Calculated properties

Crystal; Space group; Case; Functional; Remark; Result; lab value
ordered InP0.8As0.2; Imm2, No. 44; -; PBEsol; -; "polycrystalline longitudinal elastic wave velocity vl 4.624 km s⁻¹; vt (polycrystal) 2.509 km s⁻¹; ΘD (elastic) 281.6 K"; -
ordered Cd0.5Zn0.5Se; R3m, No. 160; +2% isotropic strain within the (0001) plane; PBEsol; -; volume 25.8 Å³/atom; -
InGa5P5Sb; P3m1, No. 156; +1.2% isotropic strain within the (0001) plane; HSE06; -; volume 23.0 Å³/atom; -
BaGeN; R-3m, No. 166; -; r²SCAN; -; density of states N(E) averaged over approximately EF ± 0.2 eV 1.083 states/eV per atom; -
MgCdZnSe2S; P1, No. 1; -; PBEsol; -; volume 24.3 Å³/atom; -
SrNiSeO6; P312, No. 149; at a pressure of 4 GPa; PBEsol; doubtful; static dielectric constant κ 10.7; -
SrAu3Ag2; P6/mmm, No. 191; -; vdW-DF-cx; -; density of states N(E) averaged over approximately EF ± 0.2 eV 0.394 states/eV per atom; -
Cs2OsO2F4; C2/m, No. 12; +2.4% strain applied along the [001] axis; r²SCAN; -; "E_strained − E_unstrained 0.744 meV per atom; tension-positive uniaxial stress 0.518 GPa"; -
VCrPt4; Pmmm, No. 47; +1.5% strain applied along the [010] axis; HSE06; -; calculated bandgap 0.00 eV; -
zinc-blende BeS; -; -; PET-OMat-S (machine-learned potential); -; volume 14.5 Å³/atom; -
infinite-layer SrCuO2; P4/mmm, No. 123; +0.8% isotropic strain within the (001) plane; r²SCAN; without LO-TO splitting; ω_max(Γ) 487 1/cm; unstrained SrCuO2 (Cmcm): highest zone-centre phonon = 580 cm⁻¹ (single crystal, polarized far-infrared reflectivity fit)
GeO2; Ama2, No. 40; -; r²SCAN; doubtful: two programs disagree under PBEsol; average linear thermal expansion coefficient at room temperature 4.546 ×10⁻⁶ K⁻¹; GeO2 (amorphous): linear thermal expansion coefficient = 6 10⁻⁶/K (glass)
BaRhSnGe2; I4mm, No. 107; -; r²SCAN; -; "density of states N(E) averaged over approximately EF ± 0.2 eV 0.351 states/eV per atom; Drude ħω_p (rms average over x, y and z) 4.056 eV; ωp (basal plane) 3.930 eV; c-axis unscreened plasma energy 4.296 eV; direction-averaged ρλ 20.09 10⁻¹⁶ Ω m²; basal-plane resistivity scaling figure of merit (ρ0λ) 21.75 10⁻¹⁶ Ω m²"; -
WPt3In2; P4/mmm, No. 123; -; SCAN+rVV10; -; volume 16.3 Å³/atom; -
MgCu3B; Pm-3m, No. 221; -; PBEsol; -; incompressibility 127 GPa; -
CaNbNO2; I4cm, No. 108; -; r²SCAN; -; E_f -2.52 eV atom⁻¹; -
Ti2ZnN; P63/mmc; +2% biaxial strain in the (0001) plane, other dimensions held; WC; -; density of states N(E) averaged over approximately EF ± 0.2 eV 0.501 states/eV per atom; -
ScZn2SbS5O; P1, No. 1; -; MACE-MPA-0 (machine-learned potential); -; "vt (polycrystal) 2.474 km s⁻¹; ΘD (elastic) 309.4 K"; -
SnGeC3Si; Cm, No. 8; -; PBEsol; -; volume 12.9 Å³/atom; -
N; P6_3/mmc, No. 194; -; r²SCAN+D3(BJ); -; E − E(Immm) 5.45 meV per atom; -
NaH2I; P21/m; -; PBEsol+D3; -; calculated Eg^dir 4.554 eV; -
MgIn2GeN4; I-4, No. 82; -; PBEsol; -; calculated Eg^dir 0.882 eV; -
Hf4BN3; Pm-3m, No. 221; -; PBEsol; -; density of states N(E) averaged over approximately EF ± 0.2 eV 0.280 states/eV per atom; -
ScInS2; R-3m; -; PBEsol; -; calculated Eg^dir 1.118 eV; -
VW7; P4/mmm, No. 123; -; PET-OMAD-S (machine-learned potential); -; E_f -0.04 eV atom⁻¹; -
Sn3S2Se4; P-3m1, No. 164; -; rVV10; -; wavenumber of the lowest-lying optical phonon at the Brillouin zone centre (negative if imaginary) 19.66 1/cm; -
In2Al3P5; I-4m2; -; LDA; -; volume 21.9 Å³/atom; -
B5N2P2As; I-4m2, No. 119; -; r²SCAN; -; "cell parameter a 3.008 Å; c 21.31 Å; crystal density 3.772 g/cc; mean distance to the closest neighbouring atom 1.804 Å; smallest first-neighbour distance of boron 1.726 Å; d_max from B to its first coordination shell 1.910 Å"; -
TiGaSi; Cmcm, No. 63; at a pressure of 3 GPa; HISS; -; volume 14.3 Å³/atom; -
CoPt2Pd2; I4mm, No. 107; cell parameters taken from CoPt2Ni2; LDA; -; "density of states N(E) averaged over approximately EF ± 0.2 eV 1.308 states/eV per atom; spin polarization around the Fermi energy -8.07 %; max. atomic spin moment ms 1.645 μB"; -
In3PAs2; Imm2; -; HSE06; -; calculated Eg^dir 0.688 eV; In3PAs2 (alloy, F-43m): band gap = 0.7 eV (0 K, transmission edge and photoluminescence)
NbZrW; Imma, No. 74; -; PBEsol; without LO-TO splitting; ω_max(Γ) 327 1/cm; -